First-principles data

DFT (r2SCAN) run on NaTi2Cl6 (space group P-31m, trigonal) finished: highest spin magnetic moment among all atomic sites = 1.258 μB
DFT-PBEsol run on MnBi2Te4 (space group P-1, triclinic) (remark: not the ground state) finished: highest spin magnetic moment among all atomic sites = 4.248 μB [experiment: MnBi2Te4 (R-3m): ordered moment 4.04 μB (for Mn, 10 K, neutron powder diffraction)]
DFT-PBEsol run on (110)-oriented Fe2Pd3Au surface (space group P4/mmm, tetragonal), 5.8-Å-thick slab finished: highest spin magnetic moment among all atomic sites = 3.246 μB
DFT-PBEsol run on Pb13SbSn2S16 (space group P1, triclinic) (remark: doubtful) finished: highest spin magnetic moment among all atomic sites = 0.016 μB